Task: estimate the LAK result for Mn3Al2Si3O12 in Ia-3d.
Answer: G<sub>iso</sub> 95.8 GPa, Young's modulus of a randomly oriented polycrystal 244 GPa, effective isotropic Poisson ratio 0.271, elastic stiffness coefficient c<sub>11</sub> 308 GPa, elastic stiffness coefficient c<sub>12</sub> 112 GPa and elastic stiffness coefficient c<sub>13</sub> 112 GPa
Experimentally, Mn3Al2Si3O12 (Ia-3d) has a shear modulus of 96.3 GPa (Brillouin scattering), a Poisson's ratio of 0.274 (garnet, 298 K, Hill average from single-crystal constants, resonance), a C11 of 309.5 GPa (spessartite, garnet, single crystal, 298 K, 95 mol% spessartite) and a C12 of 113.5 GPa (spessartite, garnet, single crystal, 298 K, 95 mol% spessartite).